Simulation summary

Zn₃Sb₂ in Pn3̄m, at p = 1.5 GPa
functional: r²SCAN
length of lattice vector a: 6.224 Å
mass density: 6.055 g/cm3
nearest-neighbor distance averaged over all atoms: 2.695 Å
average distance from the Sb site to its 6 nearest neighbors: 2.695 Å
measured: Zn3Sb2 (phase not stated) at ambient pressure: density = 6.327 g/cm³ (specific gravity)

orthorhombic InS in Pnnm
functional: GGA-PBEsol
length of lattice vector a: 4.357 Å
b lattice parameter: 10.70 Å
lattice constant c: 3.952 Å
mass density: 5.294 g/cm3
nearest-neighbor distance averaged over all atoms: 2.517 Å
shortest In nearest-neighbour distance: 2.517 Å
measured: a = 4.451, b = 10.65, c = 3.946 Å (orthorhombic, single crystal, 275 K, single-crystal X-ray diffraction, on the paper's own axes), density = 5.2 g/cm³ (orthorhombic, 298 K)

La4Ni3O8 in I4/mmm, -1% biaxial strain in the (001) plane
functional: GGA-PBE
length of lattice vector a: 3.926 Å
lattice constant c: 26.50 Å
mass density: 6.988 g/cm3
nearest-neighbor distance averaged over all atoms: 2.143 Å
shortest La nearest-neighbour distance: 2.355 Å
longest center-to-vertex distance in the La coordination polyhedron: 2.630 Å
measured: unstrained La4Ni3O8 (I4/mmm): a = 3.97, c = 26.092 Å (single crystal, 295 K, synchrotron single-crystal XRD)

In8Te2Se3S3 in Cm
functional: r2SCAN+D3(BJ)
length of lattice vector a: 17.12 Å
b lattice parameter: 4.049 Å
lattice constant c: 13.96 Å
mass density: 5.205 g/cm3
nearest-neighbor distance averaged over all atoms: 2.629 Å
∠(a, c) of the conventional cell: 96.79 degrees